DFT results

Within r2SCAN meta-GGA, CeNb2O6 [#65] is found to have a volume per atom of 14 Å³ per atom.
Within r2SCAN+rVV10, Cl2KTl [#123] is found to have a volume per atom of 27 Å³ per atom.
BrI2Zr [#38] was studied in HSE06 hybrid DFT, where its volume per atom equals 45 Å³ per atom.
HfMoO7Te [#156] (no spin) was studied in r2SCAN meta-GGA, where its volume per atom equals 15 Å³ per atom.
C2Si2U3 [#139] was studied in r2SCAN meta-GGA, where its volume per atom equals 17 Å³ per atom.
CoSe2Zn [#122] was studied in r2SCAN+rVV10, where its volume per atom equals 22 Å³ per atom.
KSe2Y [#166] was studied in r2SCAN+rVV10, where its volume per atom equals 29 Å³ per atom.
AlLiO4Sr2 [#82] was studied in HSE06 hybrid DFT, where its volume per atom equals 14 Å³ per atom.
Within r2SCAN meta-GGA, GdNa5O4 [#59] is found to have a volume per atom of 16 Å³ per atom.
Within r2SCAN+rVV10, Cl9Fe2Na2 [#2] is found to have a volume per atom of 27 Å³ per atom.
Within DFT (PBE), Gd6NiSb2 [#189] is found to have a volume per atom of 28 Å³ per atom.
OsP4Si2 [#31] was studied in r2SCAN meta-GGA, where its volume per atom equals 17 Å³ per atom.
Within r2SCAN meta-GGA, CrLaO6Te [#163] is found to have a volume per atom of 13 Å³ per atom.
Within r2SCAN meta-GGA, BF7Pd [#13] is found to have a volume per atom of 14 Å³ per atom.
GeTe [P213] was studied in r2SCAN+D4, where its volume per atom equals 28 Å³ per atom. Experimentally, GeTe (Fm-3m) has a volume of 27.27 Å³/atom (diffraction).
ClHHg [#129] was studied in rev-vdW-DF2, where its volume per atom equals 24 Å³ per atom.
Cs7Na5Ce4F24 [Cm] was studied in r2SCAN+U, where its volume per atom equals 19 Å³ per atom.
Within r2SCAN+U, F7Mo2 [#63] is found to have a volume per atom of 15 Å³ per atom.
Ba2Hf2Lu2O9 [#143] was studied in HSE06 hybrid DFT, where its volume per atom equals 14 Å³ per atom.
Within r2SCAN meta-GGA, Co2Pd6Pt [#65] is found to have a volume per atom of 14 Å³ per atom.
Within DFT (PBE), ClLi2N3 [#31] is found to have a volume per atom of 18 Å³ per atom.
Within r2SCAN+rVV10, matlockite-type lanthanum oxychloride is found to have a volume per atom of 19 Å³ per atom. In the lab, LaOCl (P4/nmm) shows a volume of 19.47 Å³/atom (293 K, diffraction).
CaLaN2Ni [#63] (no spin) was studied in r2SCAN meta-GGA, where its volume per atom equals 17 Å³ per atom.
lead(II) arsenate [#166] was studied in DFT (PBE), where its volume per atom equals 15 Å³ per atom. When Pb3(AsO4)2 (P21/c) is measured, the volume is 15.04 Å³/atom (diffraction).
AgK3O2 [#167] was studied in r2SCAN+rVV10, where its volume per atom equals 21 Å³ per atom. Experiment gives AgK3O2 (P212121) a volume of 21.24 Å³/atom (diffraction).
Within r2SCAN meta-GGA, Ba5Rh5Ga [Amm2] is found to have a volume per atom of 29 Å³ per atom.
NaNi2Se2 [I4/mmm] was studied in r2SCAN meta-GGA, where its volume per atom equals 18 Å³ per atom.
Within r2SCANh, BO3Tl [#62] is found to have a volume per atom of 11 Å³ per atom.
Within r2SCAN meta-GGA, thortveitite-type manganese(II) pyrophosphate is found to have a volume per atom of 11 Å³ per atom. As measured, it has a volume of 11.45 Å³/atom (diffraction).
CrGaS2 [#166] was studied in DFT (PBE), where its volume per atom equals 18 Å³ per atom.
Within r2SCAN+D4, mercury(II) bromide iodide [#4] is found to have a volume per atom of 37 Å³ per atom.
O6OsScSr2 [#36] was studied in r2SCAN meta-GGA, where its volume per atom equals 13 Å³ per atom.